Computed values

## CuAuNiSn2 [P3m1]
DFT-HSE06 results
bulk modulus B_0: 109 GPa

## W2VS5Te [P3m1]
r2SCAN+D3(BJ) results
ΔE_f: -0.84 eV per atom

## B20 RhGe [P213]
SevenNet-l3i5 (machine-learned potential) results
E − E(Pnma): 36.78 meV/atom

## Hf8Co4SnSb3 [Cm]
DFT-PBEsol results
calculated band-gap energy: 0.00 eV

## Nb3Co2PdSi3 [P3m1]
PBEsol+SOC results
D(E) averaged from about 0.2 eV below to about 0.2 eV above E_F: 0.548 states/eV per atom

## FeCoAl4O8 [F-43m]
PBEsol+DMFT results
remark: not the ground state
highest long-lived on-site d-electron moment in the paramagnetic (PM) phase: 3.839 μ_B
max. instantaneous d moment: 3.860 μ_B

## CdMg7S5Se3 [P3m1]
DFT-r2SCAN results
hole effective mass (harmonic mean over directions): 0.744 m0

## Pt3SeS3Te2 [P3m1], ordered P3m1 structure with 17% unlike-atom pairs
HSE06+D3(BJ) results
remark: doubtful: it includes the strain energy of another functional's geometry
ΔE_f: -0.43 eV per atom

## PbSe [I4/mmm]
rev-vdW-DF2 results
calculated band-gap energy: 0.34 eV
measured: PbSe (halite, Fm-3m): band gap 0.27 eV

## Re3Pt [Pm-3m], using the Mn3Pt cell parameters
rMS-RPBEl results
D(E) averaged from about 0.2 eV below to about 0.2 eV above E_F: 0.745 states/eV per atom
mean carrier speed at the Fermi energy: 5.703 10⁵ m/s

## HfTiMo2O10 [P-1]
DFT-r2SCAN results
m_e*: 1.18 m0

## TiVFeCo [F-43m], +1.6% equibiaxial strain in (001)
rVV10 results
D(E) averaged from about 0.2 eV below to about 0.2 eV above E_F: 0.970 states/eV per atom
mean carrier speed at the Fermi energy: 2.236 10⁵ m/s
spin polarization around the Fermi energy: 63.11 %
largest atomic spin magnetic moment: 1.095 μ_B

## CrRu2Pt6 [C2/m]
DFT-PBEsol results
remark: not the ground state
wavenumber of the lowest-lying optical phonon at the Brillouin zone centre (negative if imaginary): 69.32 1/cm

## HfSnS2Se2 [Cm]
optB88-vdW results
wavenumber of the lowest-lying optical phonon at the Brillouin zone centre (negative if imaginary): 48.86 1/cm

## Ti3Co2Cu2Al [Pmm2]
PET-OMat-S (machine-learned potential) results
bulk modulus B_0: 131 GPa

## Sr2SnGeP4 [I-4]
TASK results
hole effective mass (harmonic mean over directions): 0.440 m0

## RhAg3Cu4 [I4/mmm]
DFT-r2SCAN results
bulk modulus B_0: 142 GPa

## wolframite-type FeNbO4
DFT-PBEsol results
remark: doubtful
hole effective mass (harmonic mean over directions): 1.568 m0

## Rh4Ni [R-3m]
DFT-HSE06 results
D(E) averaged from about 0.2 eV below to about 0.2 eV above E_F: 0.700 states/eV per atom
spin polarization around the Fermi energy: 4.04 %
largest atomic spin magnetic moment: 1.304 μ_B

## Al4NPAs2 [P3m1], under 2 GPa
PET-OMat-S (machine-learned potential) results
volume: 18.9 A^3/atom

## brannerite-type ZnV2O6, -3% equibiaxial strain in (010)
DFT-PBEsol results
hole effective mass (harmonic mean over directions): 1.166 m0
strain energy E_s: 10.08 meV/atom
average in-plane normal stress (+ tensile, − compressive): -5.231 GPa

## Rb2CoF6 [Fm-3m]
MACE-MPA-0 (machine-learned potential) results
volume: 18.4 A^3/atom
measured: volume 16.82 Å³/atom (diffraction)

## Li3In [I4/mmm], using the Pd3In cell parameters
LDA+SOC results
D(E) averaged from about 0.2 eV below to about 0.2 eV above E_F: 0.366 states/eV per atom
mean carrier speed at the Fermi energy: 8.270 10⁵ m/s

## Co5NiO8 [F-43m]
DFT-PBEsol results
remark: doubtful: the cell isn't fully relaxed
total magnetic moment per atom: 0.36 μB/atom